| Formula | Space group | System | Functional | Remark | Result | measured |
|---|---|---|---|---|---|---|
| Fe3PtNi4 | P4/mmm, tetragonal | +0.5% uniaxial strain along [001] | PBEsol | - | unit cell dimension a 5.050 angstrom; c-axis lattice parameter 3.585 angstrom; volumetric mass density 10.85 g/cc; average nearest-neighbor distance ⟨dNN⟩ 2.501 angstrom; minimum distance from Pt to its nearest neighbors 2.525 angstrom; distance from Pt to its farthest first-shell neighbor 2.552 angstrom | - |
| TaWMoNi | F-43m, cubic | - | MACE-MPA-0 (machine-learned potential) | - | bulk modulus B0 253 GPa | - |
| TaS2 | - | 2D sheet, +2% biaxial strain in its plane | PBEsol | - | lowest ω_opt(Γ) (< 0 if imaginary) 208.9 cm⁻¹ | - |
| SnWO5 | Cm, monoclinic | - | PBEsol | - | G_VRH 62.82 GPa; Hill-averaged Young's modulus 162.6 GPa; Poisson's ratio (Hill) 0.294; longitudinal wave speed cL in a polycrystal 5.498 km s⁻¹; transverse wave speed cT in a polycrystalline solid 2.970 km s⁻¹ | - |
| KYF4 | R-3m, rhombohedral | - | PBE | - | computed energy band gap 7.37 eV | - |
| In3Ga2AlSb6 | P3m1 | - | PBE | - | atomic volume 33.3 A^3/atom | - |
| La2FeAlO6 | I4/m, tetragonal | - | MACE-MPA-0 (machine-learned potential) | - | lowest ω_opt(Γ) (< 0 if imaginary) -109.8 cm⁻¹ | - |
| TaHfC2 | P4/mmm | at 5 GPa | PBEsol | - | density of states within about 0.2 eV of the Fermi energy 0.265 states/eV per atom; Fermi velocity averaged over the Fermi surface 8.059 10⁵ m/s | - |
| In2GaAlSe6 | - | sheet, +6% biaxial strain in its plane | revPBE+D3(BJ) | - | ionization potential 5.84 eV | - |
| Li2TaNbO6 | R-3, rhombohedral | +2.4% uniaxial strain along [1-100] | PBE | - | unit cell dimension a 5.301 angstrom; c-axis lattice parameter 13.75 angstrom; volumetric mass density 5.790 g/cc; average nearest-neighbor distance ⟨dNN⟩ 2.001 angstrom; minimum distance from Ta to its nearest neighbors 1.996 angstrom; distance from Ta to its farthest first-shell neighbor 2.007 angstrom | - |
| MgAgN | Pnma | - | PBEsol | - | density of states within about 0.4 eV of the Fermi energy 0.166 states/eV per atom | - |
| SbB5N6 | Amm2 | on the lattice of AlB5N6 | LDA | - | density of states within about 0.4 eV of the Fermi energy 0.281 states/eV per atom | - |
| HgZn5S4Se2 | Cm, monoclinic | +0.5% biaxial strain in the (001) plane | r2SCAN | - | directionally averaged hole effective mass (harmonic mean) 0.441 mₑ; strain energy 0.461 meV atom⁻¹; mean biaxial stress (tension positive) 0.677 GPa | - |
| HfMoN2 | P-3m1, trigonal | -2% biaxial strain in the (10-10) plane | PW91 | - | density of states within about 0.2 eV of the Fermi energy 0.303 states/eV per atom | - |
| InGaAlAs3 | P3m1, trigonal | - | PBEsol | - | unit cell dimension a 4.106 angstrom; c-axis lattice parameter 10.09 angstrom; volumetric mass density 4.917 g/cc; average nearest-neighbor distance ⟨dNN⟩ 2.481 angstrom | - |
| PtHf | P4/mmm | - | PBEsol | - | volumetric mass density 17.62 g/cc; average nearest-neighbor distance ⟨dNN⟩ 2.860 angstrom; unit cell dimension a 3.491 angstrom; c-axis lattice parameter 2.889 angstrom; mean Hf-site bond distance (CN = 10) 2.866 angstrom | - |
| MgZn5O6 | P31m, trigonal | -2.25% biaxial strain in the (0001) plane, other dimensions held | PBE | - | average nearest-neighbor distance ⟨dNN⟩ 1.965 angstrom; minimum distance from Mg to its nearest neighbors 1.951 angstrom; distance from Mg to its farthest first-shell neighbor 1.961 angstrom | - |
| W2GeSi3 | Pm, monoclinic | -3% uniaxial strain along [001] | SevenNet-l3i5 (machine-learned potential) | - | strain energy 12.60 meV atom⁻¹; longitudinal stress in uniaxial tension (+) or compression (−) -9.936 GPa | - |
| CuTe | - | 2D sheet, +4.5% biaxial strain in its plane | PBEsol | - | density of states within about 0.2 eV of the Fermi energy 0.400 states/eV per atom; strain energy 24.05 meV atom⁻¹; average in-plane stress (tensile positive) 2.608 N/m | - |
| demicheleite-(Cl) (BiSCl) | Pnma | -1.5% biaxial strain in the (001) plane | PET-OMat-S+D3(BJ) (machine-learned potential) | - | atomic volume 25.1 A^3/atom | unstrained BiSCl (Pnma): volume = 25.79 Å³/atom (diffraction) |
| HgZn3S4 | Pm, monoclinic | +3% biaxial strain in the (010) plane, other dimensions held | PET-OMAD-S (machine-learned potential) | - | lowest ω_opt(Γ) (< 0 if imaginary) 36.84 cm⁻¹ | - |
| AgAuBi2 | Immm, orthorhombic | - | MACE-MPA-0 (machine-learned potential) | without LO-TO splitting | ω_max(Γ) 128 cm⁻¹ | - |
| Sb2SSeTe | R3m | -0.75% biaxial strain in the (0001) plane | PBE+D3(BJ) | doubtful | directionally averaged hole effective mass (harmonic mean) 0.311 mₑ | - |
| Pt2NiCu3 | P-3m1, trigonal | - | MACE-MPA-0 (machine-learned potential) | - | lowest ω_opt(Γ) (< 0 if imaginary) 45.35 cm⁻¹ | - |
| EuGa2Se4 | Cccm, orthorhombic | - | PBE+U | - | formation energy per atom -1.31 eV per atom | - |
| BiSbO4 | Cmmm, orthorhombic | +2.4% uniaxial strain along [001] | GW (G₀W₀@PBE) | - | computed smallest valence-to-conduction band gap at the same k-point 2.525 eV | - |
| AlB3N4 | Imm2, orthorhombic | at 6 GPa | GFN1-xTB (tight binding) | doubtful: the gap is so narrow that the bands may be inverted | effective mass of electrons 0.56 mₑ | - |
| PtAgRhAl | Pmmm, orthorhombic | - | PET-OMat-S (machine-learned potential) | without LO-TO splitting | ω_max(Γ) 236 cm⁻¹ | - |
| tetragonal Ruddlesden-Popper Sr3Hf2O7 | I4/mmm | at 7.5 GPa | PBE | - | atomic volume 14.2 A^3/atom | - |
| wurtzite InN | P63mc | - | PBEsol | doubtful | c44 46.80 GPa; Poisson's ratio (Hill) 0.327; Vickers hardness predicted by an empirical model 7.971 GPa; longitudinal wave speed cL in a polycrystal 5.457 km s⁻¹; transverse wave speed cT in a polycrystalline solid 2.766 km s⁻¹; Debye characteristic temperature from elastic data 370.2 K | Vickers hardness = 11.2 GPa, Debye temperature = 660 K (wurtzite, calorimetric, calorimetry); InN (P63mc): C44 = 55 GPa (film, grazing-incidence inelastic x-ray scattering) |
| GeSi2 | P3m1 | +2% uniaxial strain along [0001] | GFN1-xTB (tight binding) | - | effective mass of electrons 0.32 mₑ | - |
| Fe2Ga | Cmmm, orthorhombic | - | PBEsol | - | formation energy per atom -0.01 eV per atom | - |